stannite Cu2MnSnS4 [I-42m, tetragonal], +1.5% (110) biaxial strain
functional: BEEF-vdW
density of states within about 0.2 eV of the Fermi level: 0.082 states/eV per atom
spin polarisation near the Fermi level: 51.00 %
largest spin moment on one atom: 4.228 μB
energy relative to the unstrained cell: 2.950 meV/atom
mean in-plane stress, positive in tension: 1.574 GPa
observed: unstrained Cu2MnSnS4 (I-42m): ordered moment 4.28 μB (single crystal, for Mn, 2 K, single-crystal neutron diffraction)

HfZrMo2Si2 [I4mm]
functional: vdW-DF-cx
density of states within about 0.2 eV of the Fermi level: 0.564 states/eV per atom